DFT results

GGA-PBEsol predicts that cubic Zr-Al compound ZrAl3 (Pm-3m) (at p = 12 GPa) (remark: without LO-TO splitting) has a highest optical phonon frequency at Γ of 382 cm-1.
AM05 gives L10 AuCu (P4/mmm) (+2% uniaxial strain parallel to [100]) (remark: without LO-TO splitting) a highest optical phonon frequency at Γ of 204 cm-1.
GGA-PBEsol predicts that rhombohedral Li3NbS3Te (R3m) (under biaxial strain of -2% in the (0001) plane) (remark: without LO-TO splitting) has a highest optical phonon frequency at Γ of 477 cm-1.
PET-OMAD-S (machine-learned potential) gives cubic Cu-Pd-In compound CuPd2In (Fm-3m) (remark: without LO-TO splitting) a highest optical phonon frequency at Γ of 191 cm-1.
r²SCAN predicts that tetragonal Cd5SSe4 (I-4) (remark: without LO-TO splitting) has a highest optical phonon frequency at Γ of 262 cm-1.
HSE gives tetragonal Nb-Ru-Pt compound NbRu2Pt (P4/mmm) (shear strain of +2.25% between the [100] and [001] directions) (remark: without LO-TO splitting) a highest optical phonon frequency at Γ of 230 cm-1.
GGA-PBEsol predicts that β-HfMo2O8 (C2/c) (remark: without LO-TO splitting) has a highest optical phonon frequency at Γ of 1004 cm-1.
GGA-PBEsol predicts that tetragonal calcium aluminum nitride Ca3AlN3 (P4/mmm) (+1% uniaxial strain parallel to [001]) (remark: without LO-TO splitting) has a highest optical phonon frequency at Γ of 944 cm-1.
HSE gives K2HgSiSSe3 (Cm) (remark: without LO-TO splitting) a highest optical phonon frequency at Γ of 501 cm-1.
DFT-LDA gives tetragonal K-Mg-Bi compound KMgBi (P4/nmm) (at p = 8 GPa) (remark: without LO-TO splitting) a highest optical phonon frequency at Γ of 301 cm-1.
GGA-PBEsol gives tetragonal sodium copper tantalum sulfide Na2CuTaS4 (I-42m) (remark: without LO-TO splitting) a highest optical phonon frequency at Γ of 421 cm-1.
HSE predicts that tetragonal Ba4BiTe2Br (I4/mmm) (remark: without LO-TO splitting) has a highest optical phonon frequency at Γ of 100 cm-1.
rVV10 predicts that trigonal Pt3Se4Te2 (P3m1) (-0.8% uniaxial strain parallel to [11-20]) (remark: without LO-TO splitting) has a highest optical phonon frequency at Γ of 198 cm-1.
PET-OMat-S (machine-learned potential) predicts that trigonal calcium tin telluride CaSn2Te3 (P-3m1) (remark: without LO-TO splitting) has a highest optical phonon frequency at Γ of 174 cm-1.
GGA-PBEsol predicts that Cd3N2 (P-3m1) (on the lattice of Ca3N2) (remark: without LO-TO splitting) has a highest optical phonon frequency at Γ of 240 cm-1.
PET-OMat-S (machine-learned potential) gives orthorhombic iridium ruthenium silicide IrRuSi2 (Pmn21) (remark: without LO-TO splitting) a highest optical phonon frequency at Γ of 443 cm-1.
r²SCAN predicts that monoclinic indium sulfide In2S3 (C2/m) (under biaxial strain of +2% in the (001) plane) (remark: without LO-TO splitting) has a highest optical phonon frequency at Γ of 305 cm-1. When unstrained In2S3 (beta, I41/amd) is measured, the highest zone-centre phonon is 368 cm⁻¹ (300 K, Raman).
SevenNet-l3i5 (machine-learned potential) predicts that tetragonal Sn4GeTe5 (I4) (remark: without LO-TO splitting) has a highest optical phonon frequency at Γ of 123 cm-1.
GGA-PBEsol predicts that zinc-blende GaAs (F-43m) (+1.5% shear strain between [110] and [001]) (remark: without LO-TO splitting) has a highest optical phonon frequency at Γ of 266 cm-1. Experimentally, unstrained GaAs (F-43m) has a highest zone-centre phonon of 269 cm⁻¹ (far-infrared ellipsometry).
MACE-MPA-0+D3(BJ) (machine-learned potential) predicts that rhombohedral InGaSSe (R3m) (remark: without LO-TO splitting) has a highest optical phonon frequency at Γ of 302 cm-1.
HSE predicts that ZrSi2 (Cmcm) (at 9 GPa) (remark: without LO-TO splitting) has a highest optical phonon frequency at Γ of 482 cm-1.
r²SCAN gives orthorhombic Li2SnSSe2 (Imm2) (remark: without LO-TO splitting) a highest optical phonon frequency at Γ of 352 cm-1.
GGA-PBEsol predicts that Hf3TaC2N2 (P4/mmm) (remark: without LO-TO splitting) has a highest optical phonon frequency at Γ of 648 cm-1.
GGA-PBEsol predicts that tetragonal Ti-Au compound TiAu4 (I4/mmm) (remark: without LO-TO splitting) has a highest optical phonon frequency at Γ of 214 cm-1.